DFT results

Task: estimate the r²SCAN+rVV10 result for WNi6Zn in P4/mmm.
Answer: volume 11 Å3/atom

Task: estimate the r2SCAN result for BiAlO2S in P4mm, No. 99.
Answer: volume 15 Å3/atom

Q: What does LDA give for AlBiSe in P21/m?
A: The volume is 28 Å3/atom.

Q: What does HSE06 give for Ir2CoAl3 in P4/mmm, No. 123?
A: The volume is 13 Å3/atom.

Q: What does PBEsol give for Be2Zn3Se5 in R3m, No. 160?
A: The volume is 20 Å3/atom.

Q: What does r2SCAN give for chalcopyrite MgGeSb2?
A: The volume is 31 Å3/atom.

In experiments on CdTe (F-43m) at ambient pressure, the volume is 34.01 Å³/atom (diffraction).
Task: estimate the LDA result for wurtzite cadmium telluride in P63mc, No. 186 (at 4 GPa).
Answer: volume 31 Å3/atom

Q: What does r2SCAN give for KMgPCl6 in P312, No. 149?
A: The volume is 27 Å3/atom.

Q: What does HSE06 give for CdSiF6 in R-3, No. 148 ((10-10) biaxial strain, ε = -2%)?
A: The volume is 13 Å3/atom.

Task: estimate the PET-OMat-S (machine-learned potential) result for HgZn4S4Se in Imm2, No. 44.
Answer: volume 22 Å3/atom

Q: What does PBEsol give for ZnAl4As4S in R3m, No. 160 ((0001) biaxial strain, ε = +1.6%)?
A: The volume is 23 Å3/atom.

Task: estimate the TM result for YGa3 in Pm-3m, No. 221.
Answer: volume 18 Å3/atom

Task: estimate the PBEsol result for TiTaAlN in P-6m2, No. 187.
Answer: volume 13 Å3/atom

Task: estimate the r²SCAN+SOC result for In3GaP3Sb in R3m, No. 160.
Answer: volume 26 Å3/atom

Task: estimate the r2SCAN result for VCr3W2 in Amm2, No. 38.
Answer: volume 13 Å3/atom

Q: What does HSE06 give for Ga2Al3As3Sb2 in Imm2, No. 44?
A: The volume is 25 Å3/atom.

Task: estimate the r²SCAN+rVV10 result for BaTaO3 in Pm-3m, No. 221.
Answer: volume 14 Å3/atom

Q: What does HSE06 give for NbVF6 in I4/mmm, No. 139 (uniaxial strain ε = -0.5% along [110])?
A: The volume is 16 Å3/atom.

Task: estimate the PET-OMAD-S+D3(BJ) (machine-learned potential) result for InGa5Te3Se3 in Cm, No. 8 (uniaxial strain ε = +1% along [010]).
Answer: volume 26 Å3/atom

In the lab, Ba3SiO5 (I4/mcm) shows a volume of 16.62 Å³/atom (diffraction).
Q: What does SevenNet-0+D3(BJ) (machine-learned potential) give for Ba3SiO5 in I4/mcm?
A: The volume is 17 Å3/atom.

Q: What does vdW-DF3-opt1 give for Y2ZnAl in Imm2, No. 44?
A: The volume is 22 Å3/atom.

Q: What does r²SCAN+D3(BJ) give for H (hydrogen) in I4/mmm, No. 139 (remark: doubtful: two programs disagree under rVV10)?
A: The volume is 13 Å3/atom.

Task: estimate the r²SCAN+SOC result for ordered Sn0.5Ge0.5 in P63mc, No. 186.
Answer: volume 29 Å3/atom

Q: What does MS-PBEl give for Hf3Si2 in P4/mbm, No. 127 ((001) biaxial strain, ε = -1%)?
A: The volume is 18 Å3/atom.